tetragonal ordered NaTa0.5Nb0.5O3 (P4/mmm)
functional: SevenNet-l3i5 (machine-learned potential)
bulk elastic modulus: 187 GPa

B1 aluminum nitride
functional: PET-OMAD-S+D3(BJ) (machine-learned potential)
bulk elastic modulus: 266 GPa
expt.: bulk modulus = 295 GPa (powder, diamond anvil cell equation of state)

tetragonal Ca2 H6 Zn1 (I4/mmm)
functional: PET-OMAD-S (machine-learned potential)
bulk elastic modulus: 51 GPa

simple cubic arsenic
functional: r2SCAN
bulk elastic modulus: 91 GPa
expt.: As (R-3m): bulk modulus = 41.2 GPa (single crystal, single-crystal X-ray diffraction in helium at room temperature)

Mn5Cu3 (I4/mmm)
functional: MACE-MPA-0 (machine-learned potential)
remark: not the ground state
bulk elastic modulus: 114 GPa

CaBaHf2O6 (P4/mmm)
functional: PBE
bulk elastic modulus: 162 GPa

Ti2HfCN2 (I4/mmm)
functional: MACE-MPA-0 (machine-learned potential)
bulk elastic modulus: 270 GPa

monoclinic ordered Ge0.125Si0.875 (Pm)
functional: GFN1-xTB (tight binding)
bulk elastic modulus: 82 GPa

orthorhombic Ag5 Cd1 Pb2 (Pmm2)
functional: PET-OMAD-S (machine-learned potential)
bulk elastic modulus: 66 GPa

trigonal Si5 Sn1 (P3m1), lattice parameters set to GeSi5 values
functional: PET-MAD-S 1.6 (machine-learned potential)
bulk elastic modulus: 109 GPa

orthorhombic Al3 As1 Sb2 (Imm2)
functional: revPBE
bulk elastic modulus: 53 GPa

hexagonal Co2 H2 Th1 (P6/mmm)
functional: SevenNet-0 (machine-learned potential)
bulk elastic modulus: 131 GPa

Ag2InAlSe4 (Ama2)
functional: MACE-MPA-0 (machine-learned potential)
bulk elastic modulus: 44 GPa

TaRu2Ag (Fm-3m)
functional: MACE-MPA-0 (machine-learned potential)
bulk elastic modulus: 221 GPa

orthorhombic Bi4 Cd2 Ga1 Ta1 (Pmm2)
functional: r2SCAN
bulk elastic modulus: 40 GPa

tetragonal ordered Sc0.5Ga0.5N (P4/mmm)
functional: PBE
bulk elastic modulus: 190 GPa

Cs5Sr2As3 (I4/mmm)
functional: MACE-MPA-0 (machine-learned potential)
bulk elastic modulus: 17 GPa

tetragonal F3 Li2 Na1 (I4/mmm)
functional: SevenNet-l3i5 (machine-learned potential)
bulk elastic modulus: 54 GPa

alpha-Ti (P63/mmc)
functional: SevenNet-l3i5 (machine-learned potential)
bulk elastic modulus: 118 GPa
expt.: bulk modulus = 107.7 GPa (293 K)

cubic Al1 Ba2 O6 Os1 (Fm-3m)
functional: PBEsol
remark: not the ground state
bulk elastic modulus: 173 GPa

cubic Al1 Li2 Rh1 (F-43m)
functional: PET-MAD-S 1.6 (machine-learned potential)
bulk elastic modulus: 83 GPa

orthorhombic C1 Lu1 Re2 Si1 (Cmcm)
functional: SevenNet-l3i5 (machine-learned potential)
bulk elastic modulus: 212 GPa

cubic titania (TiO2) (Fd-3m)
functional: CHGNet 0.3.0 (machine-learned potential)
bulk elastic modulus: 104 GPa
expt.: TiO2 (tetragonal): bulk modulus = 206 GPa (293 K, polycrystal average from single-crystal data)

ferroelectric LiNbO3 (R3c)
functional: PBE
bulk elastic modulus: 104 GPa
expt.: bulk modulus = 115.4 GPa (single crystal, 298 K, constant E, Reuss value from measured single-crystal elastic constants)